Computed values

[r2SCAN+rVV10] Ba5PI5 (C2/m) (remark: metallic, and in good metals electrons carry most of the heat): bulk over shear modulus = 1.98, longitudinal sound speed = 2.83 km/s, transverse sound speed = 1.56 km/s, mean sound speed = 1.73 km/s, Debye temperature = 147 K, minimum lattice thermal conductivity = 0.27 W/(m K)
[r²SCAN] hexagonal CeIr5 (P6/mmm) (remark: metallic, and in good metals electrons carry most of the heat): bulk over shear modulus = 2.40, longitudinal sound speed = 4.74 km/s, transverse sound speed = 2.45 km/s, mean sound speed = 2.75 km/s, Debye temperature = 316 K, minimum lattice thermal conductivity = 0.80 W/(m K)
[r²SCAN] CaPd5In2 (I4/mmm) (remark: metallic, and in good metals electrons carry most of the heat): bulk over shear modulus = 3.33, longitudinal sound speed = 4.07 km/s, transverse sound speed = 1.89 km/s, mean sound speed = 2.12 km/s, Debye temperature = 244 K, minimum lattice thermal conductivity = 0.65 W/(m K)
[r²SCAN] rhombohedral SrPdF6 (R-3m): bulk over shear modulus = 2.61, longitudinal sound speed = 4.50 km/s, transverse sound speed = 2.27 km/s, mean sound speed = 2.54 km/s, Debye temperature = 321 K, minimum lattice thermal conductivity = 0.91 W/(m K)
[r²SCAN] hexagonal Ta2Zn3Al (P63/mmc) (remark: metallic, and in good metals electrons carry most of the heat): bulk over shear modulus = 1.53, longitudinal sound speed = 5.37 km/s, transverse sound speed = 3.17 km/s, mean sound speed = 3.51 km/s, Debye temperature = 427 K, minimum lattice thermal conductivity = 1.1 W/(m K)
[r²SCAN] Y2AsO (Pmmn) (remark: metallic, and in good metals electrons carry most of the heat): bulk over shear modulus = 1.80, longitudinal sound speed = 5.47 km/s, transverse sound speed = 3.09 km/s, mean sound speed = 3.44 km/s, Debye temperature = 371 K, minimum lattice thermal conductivity = 0.85 W/(m K)
[r²SCAN] orthorhombic LaPtAl2 (Cmcm) (remark: metallic, and in good metals electrons carry most of the heat): bulk over shear modulus = 1.95, longitudinal sound speed = 4.49 km/s, transverse sound speed = 2.48 km/s, mean sound speed = 2.76 km/s, Debye temperature = 296 K, minimum lattice thermal conductivity = 0.68 W/(m K)
[r²SCAN] hexagonal Zr6AuSb2 (P-62m) (remark: metallic, and in good metals electrons carry most of the heat): bulk over shear modulus = 1.95, longitudinal sound speed = 5.01 km/s, transverse sound speed = 2.77 km/s, mean sound speed = 3.08 km/s, Debye temperature = 326 K, minimum lattice thermal conductivity = 0.74 W/(m K)
[r²SCAN] NbMnAu2 (P4/mmm) (remark: metallic, and in good metals electrons carry most of the heat): bulk over shear modulus = 2.70, longitudinal sound speed = 4.11 km/s, transverse sound speed = 2.05 km/s, mean sound speed = 2.30 km/s, Debye temperature = 267 K, minimum lattice thermal conductivity = 0.70 W/(m K)
[r2SCAN+rVV10] triclinic C15H15NO2 (P-1): bulk over shear modulus = 2.25, longitudinal sound speed = 3.87 km/s, transverse sound speed = 2.05 km/s, mean sound speed = 2.29 km/s, Debye temperature = 333 K, minimum lattice thermal conductivity = 1.1 W/(m K)
[r2SCAN+rVV10] monoclinic V2MoTe6 (C2/m) (remark: metallic, and in good metals electrons carry most of the heat): bulk over shear modulus = 1.56, longitudinal sound speed = 2.99 km/s, transverse sound speed = 1.76 km/s, mean sound speed = 1.95 km/s, Debye temperature = 197 K, minimum lattice thermal conductivity = 0.42 W/(m K)
[r²SCAN] hexagonal Be3Al2Si6O18 (P6/mcc): bulk over shear modulus = 2.35, longitudinal sound speed = 10.5 km/s, transverse sound speed = 5.48 km/s, mean sound speed = 6.13 km/s, Debye temperature = 804 K, minimum lattice thermal conductivity = 2.3 W/(m K) [measured: longitudinal speed of sound = 10.308 km/s (beryl, single crystal, 298 K, sample of density 2.698 g/cm3, Hill average from single-crystal elastic constants, ultrasonic pulse), transverse speed of sound = 5.417 km/s (beryl, single crystal, 298 K, sample of density 2.698 g/cm3, Hill average from single-crystal elastic constants, ultrasonic pulse), mean speed of sound = 6.043 km/s (measured elastic constants), Debye temperature = 799 K (from elastic constants, measured elastic constants)]